DFT results

Formula & Space group & System & Method & Volume [Å³ per atom] & measured \\
\hline
Cs2Li2SnO4 & C2/m & - & GGA-PBEsol & 15 & - \\
AgAlS2 & P3m1 & +0.75% biaxial strain in the (11-20) plane & PET-OMAD-S (machine-learned potential) & 18 & unstrained AgAlS2 (P3m1): volume = 18.14 Å³/atom (diffraction) \\
orthorhombic Sc4AsTe3 & #65 & - & r2SCAN meta-GGA & 24 & - \\
orthorhombic Al2B3As3Sb2 & #44 & at p = 8 GPa & DFT-LDA & 17 & - \\